PbO-type FeTe, sheet, N = 2 layers / r²SCAN+rVV10 / work function Φ 4.8 eV; vs measured: FeTe (P4/nmm): work function 4.43 eV (film, 10 layers, (001) face, UPS)
wilkmanite (Ni3Se4), (0 0 1) surface, 15.8 Å thick / BLYP / work function Φ 4.8 eV
TaSe2 (P63/mmc, #194), sheet, N = 3 layers / optB88-vdW / work function Φ 5.6 eV; vs measured: TaSe2 (P63/mmc): work function 5.5 eV (film, 4 layers, in-situ ultraviolet photoemission)
(0 0 1) Bi2GaIn surface (P-4m2, #115), 9.6 Å thick / WC / work function Φ 4.2 eV
(1 1 0) Cu3Ni2 surface (I4/mmm, #139), 3.5 Å thick / r2SCAN (remark: doubtful) / work function Φ 4.8 eV
(0 0 1) MoW2Si6 surface (Fmmm, #69), 20.4 Å thick / WC / work function Φ 4.4 eV
(0001) Co2Fe surface (P-3m1, #164), 18.5 Å thick / LDA / work function Φ 5.3 eV
(1 0 0) D022 Al3Ta surface, 7.7 Å thick / rev-vdW-DF2 / work function Φ 4.6 eV; vs measured: Al3Ta (phase not stated): work function 3 eV (1500 K, approximate)
WTaSe4 (C2/m, #12), sheet, N = 3 layers / PBE+D3(BJ) / work function Φ 5.3 eV
CoPtSi4 (R-3m), (11-20) surface, 3.9 Å film / PBE / work function Φ 4.7 eV
rock-salt NbC (Fm-3m), (001) surface, 6.7 Å film / PBE / work function Φ 3.5 eV; vs measured: NbC (Fm-3m): work function 3.8 eV
NiSe, (11-20) film, ≈10 Å thick, Se → Te substitution at the outermost Se sites / HSE06 (remark: doubtful: this k-mesh is coarse for a metal) / work function Φ 4.8 eV
Sn3Ce, (111) film, ≈8 Å thick, Ce → Y substitution at the outermost Ce sites / r2SCAN / work function Φ 4.0 eV
(0 1 0) Al6TaTi surface (C2/m, #12), 7.6 Å thick / PBEsol / work function Φ 4.4 eV
(1 1 0) B2 RuZr surface, 4.6 Å thick / PBEsol / work function Φ 4.1 eV
W2Mo2Te3Se5, sheet / PBE (remark: doubtful) / work function Φ 4.7 eV